DFT results

According to DFT (PBE), CuPb3Zr5 (P6_3/mcm, #193) has a lattice constant a of 8.784 Å, a lattice constant c of 5.956 Å, a density of 9.524 g/cm³, a mean distance to the nearest neighbour of 2.866 Å, a shortest distance from Cu to its first shell of neighbours of 2.712 Å and a longest distance from Cu to its first shell of neighbours of 2.978 Å. According to PBE+D3(BJ), As3I3Sb4 (C2/m, #12) (-1% isotropic strain within the (001) plane) has a lattice constant a of 21.05 Å, a lattice constant b of 3.982 Å, a lattice constant c of 7.019 Å, a density of 6.170 g/cm³, a mean distance to the nearest neighbour of 2.799 Å and a shortest distance from Sb to its first shell of neighbours of 2.789 Å. According to DFT (PBE), Ge2SiSn (P3m1, #156) (uniaxially strained by -3% along [1-100]) has a lattice constant a of 4.095 Å, a lattice constant c of 20.61 Å, a density of 4.768 g/cm³, a mean distance to the nearest neighbour of 2.490 Å, a shortest distance from Si to its first shell of neighbours of 2.419 Å and a longest distance from Si to its first shell of neighbours of 2.514 Å. As measured, unstrained CaNb2O6 (Pbcn) has a density of 4.76 g/cm³ (from XRD lattice parameters). At the r2SCAN meta-GGA level, calcium metaniobate (CaNb2O6) (P4_2/mnm, #136) (-1.2% isotropic strain within the (001) plane) shows a lattice constant a of 4.814 Å, a lattice constant c of 9.651 Å, a density of 4.780 g/cm³, a mean distance to the nearest neighbour of 2.004 Å, a shortest distance from Nb to its first shell of neighbours of 1.971 Å and a longest distance from Nb to its first shell of neighbours of 2.001 Å. At the r2SCAN meta-GGA level, ZrTaNb2N4 (P3m1) (-2.4% biaxial strain in the (0001) plane) shows a lattice constant a of 2.937 Å, a lattice constant c of 11.31 Å, a density of 10.11 g/cm³, a mean distance to the nearest neighbour of 2.188 Å, a shortest distance from N to its first shell of neighbours of 2.161 Å and a longest distance from N to its first shell of neighbours of 2.261 Å. According to PBE+U, CdEu3Nb2O9 (P-3m1, #164) has a lattice constant a of 5.821 Å and a lattice constant c of 7.495 Å. Experiment gives unstrained SiO2 (β-quartz, P6222) a = 5.02, c = 5.48 Å (single crystal, high-temperature phase, stable above 573 C) and a density of 2.533 g/cm³. At the DFT (PBE) level, silicon dioxide (SiO2) (P6_222, #180) (-0.8% isotropic strain within the (11-20) plane) shows a lattice constant a of 5.087 Å, a lattice constant c of 5.543 Å, a density of 2.390 g/cm³, a mean distance to the nearest neighbour of 1.620 Å, a shortest distance from Si to its first shell of neighbours of 1.619 Å and a longest distance from Si to its first shell of neighbours of 1.622 Å. Experiment gives IrMo (Pmma) a = 4.429, b = 2.752, c = 4.804 Å (diffraction, on the paper's own axes). At the r2SCAN meta-GGA level, AuCd-type IrMo (uniaxially strained by -1% along [010]) shows a lattice constant a of 4.447 Å, a lattice constant b of 2.734 Å, a lattice constant c of 4.838 Å, a density of 16.27 g/cm³, a mean distance to the nearest neighbour of 2.715 Å and a shortest distance from Mo to its first shell of neighbours of 2.715 Å. When Tl2SnCl6 (Fm-3m) is measured, a = 9.99 Å (K2PtCl6 type (J1_1)). According to DFT (PBE), thallium hexachlorostannate (Tl2SnCl6) (Fm-3m, #225) has a lattice constant a of 10.28 Å, a density of 4.531 g/cm³ and a mean distance to the nearest neighbour of 2.729 Å. According to DFT (PBE), Co3Ge3NbTa2 (Ima2, #46) has a lattice constant a of 7.520 Å, a lattice constant b of 10.89 Å and a lattice constant c of 6.277 Å. At the PBE+U level, Li3Ni3O8Ti (C2/c, #15) shows a lattice constant a of 10.35 Å, a lattice constant b of 5.740 Å, a lattice constant c of 10.22 Å and a β of the conventional cell of 111.3 °. According to DFT (PBEsol), AgLuP2Zn (P3m1, #156) (uniaxially strained by +1% along [0001]) has a lattice constant a of 3.991 Å, a lattice constant c of 6.594 Å, a density of 7.489 g/cm³, a mean distance to the nearest neighbour of 2.524 Å, a shortest distance from Ag to its first shell of neighbours of 2.490 Å and a longest distance from Ag to its first shell of neighbours of 2.849 Å.